Q: What does HISS+SOC give for RbLiAg2Se2 [C2/m]?
A: The calculated VBM–CBM gap is 3.16 eV.

Q: What does r²SCAN give for Al2Ag3La [P6/mmm]?
A: The unit cell dimension a is 5.742 Å, the unit cell dimension c is 4.252 Å, the mass density is 7.065 g/cm³ and the average nearest-neighbor distance is 2.799 Å.
In the lab, it shows a = 5.565, c = 4.521 Å (diffraction).

Task: estimate the r2SCAN+D3(BJ) result for C18H12N2O2 [C2] (remark: doubtful).
Answer: hole conductivity effective mass (directional harmonic mean) 4.684 m_e

Task: estimate the GGA-PBEsol result for Sn2ZnRh4Fe [P4/mmm] (remark: not the ground state; without LO-TO splitting).
Answer: highest optical phonon frequency at Γ 231 cm^-1

Q: What does HSE give for AlInCdSe4 [I-4]?
A: The calculated VBM–CBM gap is 2.38 eV.

Q: What does DSH give for WS2 [P-6m2]?
A: The calculated minimum direct energy gap is 2.434 eV.
Experiment gives WS2 (phase not stated) a smallest direct gap of 1.93 eV (single crystal, 5 K, exciton transition at K point, optical absorption).

Q: What does r²SCAN give for AgNaTe [Cmme]?
A: The effective mass of electrons is 0.41 m_e.

Task: estimate the r²SCAN result for FeGe2 [I4/mcm] (+3% uniaxial strain along [100], other dimensions held).
Answer: spin polarisation in the vicinity of the Fermi level -0.25 %, largest on-site spin moment 2.129 μ_B, energy difference ΔE with respect to the unstrained lattice 8.568 meV atom⁻¹ and applied uniaxial stress (σ > 0 for tension) 6.568 GPa
Measurements on unstrained FeGe2 (I4/mcm) find an ordered moment of 1 μB (for Fe, 4.2 K, approximate).

Q: What does r²SCAN give for RhNi3Cu4 [I4/mmm]?
A: The density of states within about 0.2 eV of the Fermi energy is 1.147 states/eV per atom, the spin polarisation in the vicinity of the Fermi level is -71.27 % and the largest on-site spin moment is 0.714 μ_B.

Task: estimate the DFT-LDA result for Al2B2N3As [P3m1] (on the lattice of Ga2B2N3As).
Answer: density of states within about 0.2 eV of the Fermi energy 0.188 states/eV per atom

Q: What does GGA-PBEsol give for Sc2GeS4 [Fd-3m]?
A: The calculated minimum direct energy gap is 0.821 eV.

Q: What does DFT-LDA give for CdMnOS [Pmmn] (spins 90° spiral) (remark: doubtful)?
A: The energy relative to the solution from a ferromagnetic initial guess is 7.526 meV per Mn atom.

Task: estimate the GGA-PBEsol result for β-Ga2O3.
Answer: minimum Ga–neighbor distance d_min 1.840 Å

Task: estimate the r²SCAN result for MoCa2O5 [I4mm].
Answer: ΔEf -2.65 eV/atom

Task: estimate the GGA-PBEsol result for InAlBSb3 [P1] (Cm order with 71% unlike pairs).
Answer: V/N 26.5 Å³/atom

Q: What does DFT-LDA give for BaSrTl4Se4 [P2/m]?
A: The calculated minimum direct energy gap is 1.264 eV.

Q: What does rVV10 give for ReSnS4 [C2/m] (at 2 GPa)?
A: The V/N is 20.2 Å³/atom.

Q: What does GGA-PBEsol give for Zr3Pd3Al2Ga [Amm2] (Amm2 order with 50% unlike pairs)?
A: The reflectivity at 589 nm is 58.30 %, the 589 nm refractive index is 3.575, the imaginary part of the refractive index at 589 nm is 3.655, the 193 nm refractive index is 1.382 and the imaginary part of the refractive index at 193 nm is 2.076.

Task: estimate the r2SCAN+D3(BJ) result for C7H9NO2S [P1] (remark: without LO-TO splitting).
Answer: highest optical phonon frequency at Γ 3526 cm^-1

Task: estimate the r²SCAN result for SrNiCoSn2 [P4/nmm].
Answer: V/N 20.6 Å³/atom

Task: estimate the DFT-LDA result for AlHgCsF6 [P312].
Answer: effective mass of electrons 0.79 m_e

Q: What does PET-OMat-S (machine-learned potential) give for Hg5Sn3 [P4/mmm]?
A: The ΔEf is 0.07 eV/atom.

Task: estimate the r²SCAN result for Ni4CoFe [C2/m].
Answer: density of states within about 0.2 eV of the Fermi energy 0.707 states/eV per atom, spin polarisation in the vicinity of the Fermi level -61.06 % and largest on-site spin moment 2.994 μ_B

Task: estimate the DFT-LDA result for Mg2SOCl2 [C2] (remark: doubtful).
Answer: hole conductivity effective mass (directional harmonic mean) 1.211 m_e